Simulation summary

Within BEEF-vdW, the (101̄0) facet of LaCuIn (P6̄2m, No. 189) (6.4 Å thick) is found to have a WF of 2.92 eV.
Ge substituting for Sb (Ge_Sb) (next to 3 Ga and 1 In) in InGa₃PSb₃ (P1, No. 1) (substitution level 1/12) was studied in DFT (PBEsol), where its DOS within ~0.4 eV of EF equals 0.151 states/eV per atom.
The (11-20) surface of In3AlP4 (R-3m) (3.8 Å film) was studied in MS-PBEl, where its calculated E_gap equals 0.18 eV. In experiments on In3AlP4 (alloy, P63mc), the band gap is 2.05 eV (nanostructure, 300 K, cathodoluminescence).
Within DFT (PBEsol), Pd substituting for Al (Pd_Al) in Zr₃AlC₂ MAX phase (substitution level 1/6) is found to have a DOS within ~0.4 eV of EF of 0.348 states/eV per atom.
Within WC, the (112̄0) facet of CsBr (P6₃/mmc, No. 194) (12.4 Å thick) is found to have an ionization potential (IP) of 4.99 eV. As measured, CsBr (Pm-3m) has an ionisation energy of 7.29 eV (photoelectric threshold).
Within DFT (PBEsol), Cm₃CdO₄ (Pm3̄m, No. 221) (remark: not the ground state) is found to have a V/N of 14.8 Å^3/atom.
TaW₂Mo₄ (I4mm, No. 107) was studied in PET-MAD-S 1.6 (machine-learned potential), where its C44 equals 94.61 GPa, its νH equals 0.285, its speed of sound (longitudinal, polycrystalline) equals 4.850 km s⁻¹, its transverse elastic wave velocity in the polycrystal equals 2.659 km s⁻¹ and its Debye characteristic temperature from elastic data equals 349.4 K.
The (11-20) surface of SrRhZnIn (R3m) (6.6 Å film) was studied in r²SCAN+D3(BJ), where its WF equals 3.37 eV.
Na substituting for Ca in CaCl2 (Pbcn) (1 in 8) was studied in r²SCAN+D3(BJ)-ATM, where its net magnetic moment of the simulation cell (spin only) equals 1 μ_B and its largest on-site spin moment equals 0.129 μ_B.
Ti substituting for V (next to 3 Ge and 7 Si) in V2Mo2Ge3Si5 (Amm2) (1 in 6) was studied in hybrid DFT (HSE06), where its DOS within ~0.4 eV of EF equals 0.272 states/eV per atom.
Within DFT (PBEsol), HfZr2Ga2 (P4/mbm) is found to have a calculated E_gap of 0.00 eV.
Within HSE12s, the (101̄0) facet of SrLa₂ (P3̄m1, No. 164) (6.6 Å thick) is found to have a WF of 2.68 eV.
Within r²SCAN+rVV10, SrCaMnSe₃ (Cmcm, No. 63) (remark: not the ground state) is found to have a largest on-site spin moment of 4.325 μ_B.
BaRuZnP (P4/nmm) was studied in optB88-vdW, where its DOS within ~0.2 eV of EF equals 0.450 states/eV per atom.
Within DFT (r2SCAN), a neutral Sc-on-Al antisite defect (Sc_Al) in Sc₂Pt₃Al (R3̄m, No. 166) (24-site supercell) is found to have a DOS within ~0.4 eV of EF of 0.539 states/eV per atom.
A neutral Zn vacancy in SrIrZnO5 (C2/c) (32-atom cell) was studied in DFT (PBEsol), where its DOS within ~0.4 eV of EF equals 0.592 states/eV per atom, its spin polarisation in the vicinity of the Fermi level equals 14.38 %, its net magnetic moment of the simulation cell (spin only) equals 5.782 μ_B and its largest on-site spin moment equals 0.554 μ_B.
Within DFT (r2SCAN), O substituting for N (site 2 of 4) in ZrTi2N3 (P-3m1) (1 in 24) is found to have a substitution energy of -1.74 eV.
The (112̄0) facet of TiTa₂NbMo₄ (R3̄m, No. 166) (4.5 Å thick) was studied in DFT (PBEsol), where its WF equals 4.59 eV.
The (100) facet of Cu₂NiAsS₄ (I4̄2m, No. 121) (13.0 Å thick) was studied in hybrid DFT (HSE06), where its calculated E_gap equals 0.00 eV.
CaV₂O₅ (Pmmn, No. 59) was studied in r²SCAN+D3(BJ) (remark: not the ground state), where its largest on-site spin moment equals 0.778 μ_B.
HfTa₂MoC₃ (Cm, No. 8) was studied in DFT (r2SCAN), where its DOS within ~0.4 eV of EF equals 0.253 states/eV per atom.
Nb substituting for Ti (Nb_Ti) in Ti₂Rh (I4/mmm, No. 139) (x_Nb = 2.78%) was studied in DFT (LDA), where its DOS within ~0.4 eV of EF equals 0.665 states/eV per atom.
Within DFT (PBEsol), ZnAlNO (Pca21) is found to have an electron band mass of 0.28 m0.
Within DFT (r2SCAN), P substituting for N (P_N) (3-fold site) in Zr₃N₄ (R3̄m, No. 166) (substitution level 1/28) is found to have a lattice parameter along the a axis of 3.459 Å, a unit-cell edge length c of 25.61 Å, a ⟨dNN⟩ (dopant site, 3-fold coordination) of 2.574 Å and a relative change in mean atomic volume of 2.562 %.